PBEsol gives wurtzite AlP in P63mc a lattice parameter a of 3.865 angstrom, a c lattice constant of 6.345 angstrom, a density ρ of 2.345 g/cm^3, a mean nearest-neighbor separation of 2.369 angstrom and a minimum Al–neighbor distance d_min of 2.369 angstrom. Experiment gives AlP (cubic, F-43m) a density of 2.4 g/cm³ (300 K).

PBEsol predicts that cubic Ag6 Cd1 Cl8 in Fm-3m, #225 has a density ρ of 5.375 g/cm^3, a mean nearest-neighbor separation of 2.677 angstrom, a lattice parameter a of 10.88 angstrom and a mean Cd-site bond distance (CN = 6) of 2.626 angstrom.

PBE predicts that tetragonal Ti1 W1 in P4/mmm, #123 (remark: doubtful) has a total magnetic moment per atom of 0.17 μB per atom.

MACE-MPA-0+D3(BJ) (machine-learned potential) predicts that monoclinic O2 Si1 in C2, #5 has a cell volume per atom of 17.2 Å3/atom. In the lab, O2 Si1 (P3221) shows a volume of 12.56 Å³/atom (diffraction).

PBEsol predicts that Mo5B2Si (T2) (external pressure of 5 GPa) has a change in cell volume of -1.664 %.

PBEsol gives orthorhombic Fe1 Se1 Te1 in Pmn2_1, #31 a formation energy of -0.34 eV/atom.

PBE gives monoclinic C1 Ge1 Si3 in C2/m, #12 a density ρ of 3.437 g/cm^3, a mean nearest-neighbor separation of 2.060 angstrom, a lattice parameter a of 11.80 angstrom, a length of lattice vector b of 3.553 angstrom, a c lattice constant of 8.906 angstrom and a β (conventional cell) of 119.0 degrees.

MACE-MPA-0 (machine-learned potential) gives hexagonal Hg1 Mg2 S3 in P6_3mc, #186 (remark: without LO-TO splitting) a highest Γ-point phonon frequency of 362 cm^-1.

PBE+D3(BJ) gives MgS in F-43m (+1.5% uniaxial strain along [111]) a theoretical band-gap energy of 3.48 eV.

r²SCAN predicts that monoclinic Au2 Co1 F8 in P2_1/c, #14 has a total magnetic moment per atom of 0.00 μB per atom.

r²SCAN predicts that tetragonal O6 Pb1 Sn1 Ti2 in P4/mmm, #123 (external pressure of 1.5 GPa) has a cell volume per atom of 12.0 Å3/atom.

PBE predicts that BaPbTiSnO6 in P4/nmm has a theoretical band-gap energy of 2.82 eV.

PET-MAD-S 1.6 (machine-learned potential) gives tetragonal Cs2 F2 H2 Mg1 in I4/mmm, #139 a cell volume per atom of 18.8 Å3/atom.

PET-MAD-S 1.6 (machine-learned potential) gives rhombohedral Al2 Ga1 Lu1 S6 in R3, #146 a formation energy of -1.31 eV/atom.

PBE gives monoclinic Mg1 O4 Zn3 in Cm, #8 (+1% [001] uniaxial strain) a directional harmonic mean hole mass ⟨1/mh*⟩⁻¹ of 0.652 m₀, a ΔE vs. the undeformed cell of 0.439 meV per atom and an applied uniaxial stress (σ > 0 for tension) of 1.097 GPa.

PBEsol predicts that ZrCu in Pm-3m has a density of states within about 0.2 eV of the Fermi energy of 1.352 states/eV per atom, an average electron speed at the Fermi level of 3.041 10⁵ m/s, a G_VRH of 29.01 GPa, a Hill-averaged Young's modulus of 81.00 GPa, an elastic modulus C11 of 147.3 GPa and an elastic modulus C12 of 120.7 GPa. When ZrCu (amorphous) is measured, the shear modulus is 31.25 GPa (metallic glass) and the Young's modulus is 85.3 GPa (293 K).